Calculations on PbSrNa2I6 (R3) with LDA yield a volume of 38.3 Å³/atom. With PET-OMAD-S (machine-learned potential), we obtain for ScRbS2 (R-3m) (same cell size and shape as RbYS2) a lowest optical phonon at the zone centre (negative if imaginary) of 67.93 cm⁻¹. With HSE06, we obtain for Ba2In2O5 (P4/mmm) a calculated smallest direct gap of 2.311 eV. In the lab, Ba2In2O5 (Ima2) shows an optical gap of 2.94 eV (at an unstated temperature, by diffuse reflectance spectroscopy, on a polycrystal). Calculations on Zr3Zn2In (P4/mmm) with PBEsol yield a bulk modulus of 108 GPa. Calculations on ordered In0.25Al0.75Sb (P-43m) (P = 2 GPa) with HSE06 yield a calculated smallest direct gap of 1.495 eV. Calculations on ZnCa2N2 (C2/m) with HSE06 yield a calculated smallest direct gap of 1.324 eV. When ZnCa2N2 (crystalline ZnCa2N2, I4/mmm) is measured, the smallest direct gap is 1.9 eV (powder). Calculations on Al3Nb5 (Cmmm) with HSE06 (remark: without LO-TO splitting) yield a highest zone-center phonon of 335 cm-1. Calculations on NbV3O10 (Pm) with OFR2 yield a hole mass (harmonic mean over directions) of 2.185 m_e. Calculations on Sr2SH2 (I4/mmm) with HSE06 yield a calculated band gap of 3.59 eV. With LDA, we obtain for Al4In2N3Sb3 (P3m1) (remark: doubtful: it includes the strain energy of another functional's geometry) a formation energy of -0.08 eV/atom. Calculations on Zr2Zn3Ga (Pmm2) with PBEsol yield a bulk modulus of 121 GPa. Calculations on SnIn (P4/mmm) with AM05 (remark: doubtful) yield a mean Fermi velocity of 11.51 10⁵ m/s. Calculations on V5Ti (P-3m1) with r2SCAN yield a density of 6.048 g/cm³, a mean distance to the nearest neighbour of 2.578 Å, a lattice constant a of 4.232 Å, a lattice constant c of 5.356 Å and a mean distance from the Ti site to its 8 nearest neighbours of 2.653 Å. With r2SCAN, we obtain for Na2FrAsS4 (I-42m) (+1.5% isotropic strain within the (100) plane) a calculated band gap of 2.46 eV. With r2SCAN, we obtain for AlCrSe3 (Cmc21) an electron effective mass of 0.78 m_e. With PBEsol, we obtain for Sr3Ga3Ge2SbO14 (P321) (+3% biaxial strain in the (0001) plane, other dimensions held) a static dielectric constant of 17.4.